Calculated properties

In1 Pd2 Te3 (R-3m); r²SCAN; total magnetic moment per atom 0.00 μB/atom
Hf1 Nb1 O7 Ta1 (P1); r²SCAN+rVV10; total magnetic moment per atom 0.00 μB/atom
LaCrOSe2 (C2/m); r²SCAN (remark: the magnetic order is undecided); total magnetic moment per atom 0.00 μB/atom
Ac1 Rh1 (Fm-3m); r²SCAN; total magnetic moment per atom 0.00 μB/atom
Fe6 Li1 N2 Pd1 (P4<sub>2</sub>/mmc); r²SCAN; total magnetic moment per atom 1.69 μB/atom
Be2 Ca1 F6 (C2); HSE06; total magnetic moment per atom 0.00 μB/atom
Hf1 Pd1 Zr1 (Fmmm); PBE; total magnetic moment per atom 0.00 μB/atom
K4V5O14 (C2); r²SCAN (remark: the magnetic order is undecided); total magnetic moment per atom 0.04 μB/atom
Bi3 Fe4 La1 O12 (Pm); r²SCAN+U; total magnetic moment per atom 0.00 μB/atom
Ba2 Na3 O12 Os2 (Pmm2); r²SCAN; total magnetic moment per atom 0.00 μB/atom
Be1 Mg2 N2 (Ibam); r²SCAN; total magnetic moment per atom 0.00 μB/atom
CdMnV2O6 (C2/m); r²SCAN+U; total magnetic moment per atom 0.70 μB/atom
Cd1 Na1 Pb2 (P4/mmm); r²SCAN; total magnetic moment per atom 0.00 μB/atom
Ga3 Li1 Zr5 (R-3c); r²SCAN; total magnetic moment per atom 0.00 μB/atom
C1 F6 O1 S2 (P1); r²SCAN+D3; total magnetic moment per atom 0.00 μB/atom
Ag1 La1 Si1 (P-6m2); r²SCAN; total magnetic moment per atom 0.00 μB/atom
As3 Cr1 Cs3 Mn2 (Cmme); r²SCAN; total magnetic moment per atom 0.00 μB/atom
Cu3 Mn5 O12 (Immm); r²SCAN; total magnetic moment per atom 0.70 μB/atom
Ac1 Li1 Sb2 (P4/nmm); r²SCAN; total magnetic moment per atom 0.00 μB/atom
alpha-TiNI (Pmmn); rev-vdW-DF2; total magnetic moment per atom 0.00 μB/atom
Cl5 Cs2 Fe1 (P4/mmm); r²SCAN+rVV10; total magnetic moment per atom 0.00 μB/atom
Cr1 Na1 O8 Ti3 (Cm); r²SCAN+U (remark: the magnetic order is undecided); total magnetic moment per atom 0.23 μB/atom
Bi1 Cs1 F6 (R-3); r²SCAN+rVV10; total magnetic moment per atom 0.00 μB/atom
K1 Sb1 Sr1 (P-62m); r²SCAN; total magnetic moment per atom 0.00 μB/atom
Co3 Li8 O12 Ru1 (P3m1); r²SCAN+U; total magnetic moment per atom 0.04 μB/atom
Cr3 O5 (C2/m); r²SCAN+U; total magnetic moment per atom 0.00 μB/atom
CsMnGeTe4 (I222); PBE; total magnetic moment per atom 0.00 μB/atom
BiMnO3 (Cc); r²SCAN+U+rVV10; total magnetic moment per atom 0.80 μB/atom [lab value: BiMnO3 (phase not stated): saturation moment per atom 0.72 μB (bulk, low temperature, per perovskite unit cell)]
As3 Cr1 Mn3 Na2 (C2/c); r²SCAN; total magnetic moment per atom 0.00 μB/atom
In1 Se2 Y1 (Amm2); HSEsol; total magnetic moment per atom 0.00 μB/atom
Cd1 Fr2 Po4 Zr1 (C2); r²SCAN+rVV10; total magnetic moment per atom 0.00 μB/atom
delafossite CuFeO<sub>2</sub> (R-3m); r²SCAN+U+rVV10; total magnetic moment per atom 0.00 μB/atom [lab value: saturation moment per atom 1.25 μB (delafossite, rhombohedral, powder, in a saturating field, 8 K, pulsed-field magnetization)]